First-principles data

crystal, symmetry, case, method, result, measured
GeN₂OSi, P2₁, -, HSE06@PBE, theoretical bandgap 5.21 eV, -
CoSi2, -, "(110) film, about 10 Å thick, with W for the outermost Co", DFT (PBE), WF 4.82 eV, -
Co2GeSi, P21, "(100) surface, 13.4 Å film", DFT (PBEsol), theoretical bandgap 0.00 eV, -
Cd₃SSeTe, Cm, "(010)-oriented surface, 4.4 Å thick film", DFT-LDA, E_vac − E_CBM 3.91 eV, -
AsGa₃Sb₂, I4̄m2, "selenium dopant on an arsenic site (Se_As), 1 out of 5", PBE+D3, substitution energy -0.04 eV, -
zincblende zinc monosulfide, -, "(110)-oriented surface, 5.7 Å thick film", DFT (r2SCAN), E_vac − E_CBM 3.37 eV, "electron affinity = 3.8 eV ((110) face, photoemission ionisation energy minus band gap)"
Nb₂O₆PbSr, Cmmm, "nitrogen dopant on an oxygen site (N_O) (2-fold site), 1 out of 18", DFT (r2SCAN), density of states within about 0.4 eV of the Fermi energy 0.253 states/eV per atom, -
Ge₂SSe₂Sn₂Te, Pm, -, LDA (VWN), theoretical bandgap 0.40 eV, -